CaC2O4N4H6 (P21/c): theory against experiment

Volume
- calculated, r2SCAN+rVV10: 9.45 Å³/atom
- experiment: 9.76 Å³/atom (diffraction)